Simulation summary

rVV10 run on SbNS₂Cl₆ (No. 71), under 1.5 GPa pressure finished: cell volume per atom = 24 Å^3/atom [expt.: SbNS2Cl6 (Immm) at ambient pressure: volume 26.22 Å³/atom (diffraction)]
r2SCAN+D4 run on beryllia (No. 223), under 15 GPa pressure finished: cell volume per atom = 8 Å^3/atom [expt.: BeO (P63mc) at ambient pressure: volume 6.90 Å³/atom (diffraction)]
DFT (PBEsol) run on InGa₄As₄P (No. 44) finished: cell volume per atom = 23 Å^3/atom
PET-OMAD-S (machine-learned potential) run on PbSi₃ (No. 12) finished: cell volume per atom = 24 Å^3/atom
hybrid DFT (HSE06) run on scandium dioxide (No. 2), +1% axial strain in the [001] direction finished: cell volume per atom = 11 Å^3/atom
DFT (r2SCAN) run on Al₃B₃As₄Sb₂ (No. 156), ε_biax = -1.5% in the (0001) plane finished: cell volume per atom = 20 Å^3/atom
CHGNet 0.3.0 (machine-learned potential) run on YRhIn₂ (No. 63), ε_biax = +1.6% in the (100) plane finished: cell volume per atom = 22 Å^3/atom
PET-OMAD-S (machine-learned potential) run on GaGe (No. 36) finished: cell volume per atom = 21 Å^3/atom
DFT (r2SCAN) run on SnHgS₂ (No. 164) finished: cell volume per atom = 27 Å^3/atom
DFT (r2SCAN) run on 3C-aluminium nitride, -2% axial strain in the [110] direction finished: cell volume per atom = 10 Å^3/atom [expt.: unstrained AlN (P63mc): volume 10.43 Å³/atom (diffraction)]
DFT (r2SCAN) run on Ti3Mo3Ge2Si (P-62m), -1% uniaxial strain along [0001] finished: cell volume per atom = 15 Å^3/atom
hybrid DFT (HSE06) run on NbW (Cmmm), at 2.5 GPa finished: cell volume per atom = 16 Å^3/atom
rVV10 run on Pt₃TeSSe₄ (No. 156), ε_biax = -1% in the (0001) plane finished: cell volume per atom = 22 Å^3/atom
MACE-MPA-0 (machine-learned potential) run on YPdZn₄ (No. 160) finished: cell volume per atom = 17 Å^3/atom
DFT-LDA run on Al3ZnIn2 (P4/mmm) finished: cell volume per atom = 19 Å^3/atom
hybrid DFT (HSE06) run on Ga₂Al₃P₂Sb₃ (No. 160), under 1.5 GPa pressure finished: cell volume per atom = 25 Å^3/atom
DFT (r2SCAN) run on Be5Pt (F-43m) finished: cell volume per atom = 9 Å^3/atom
DFT (PBEsol) run on Ta₂TiCo₉ (No. 164), ε_biax = +3% in the (0001) plane finished: cell volume per atom = 12 Å^3/atom
DFT (r2SCAN) run on In2Ga2AsSb3 (Pmm2) finished: cell volume per atom = 30 Å^3/atom
DFT (PBEsol) run on dicalcium nitride hydride (No. 164) finished: cell volume per atom = 16 Å^3/atom [expt.: Ca2NH (Fd-3m): volume 16.28 Å³/atom (293 K, diffraction)]
DFT (r2SCAN) run on AgZnAsS₄ (No. 82) finished: cell volume per atom = 22 Å^3/atom
hybrid DFT (HSE06) run on Y₂ScAg₃ (No. 123) finished: cell volume per atom = 23 Å^3/atom
HSE12s run on Cd5SSe2Te2 (R3m) finished: cell volume per atom = 24 Å^3/atom
PET-OMat-S (machine-learned potential) run on GaPTe₃Se (No. 1) finished: cell volume per atom = 33 Å^3/atom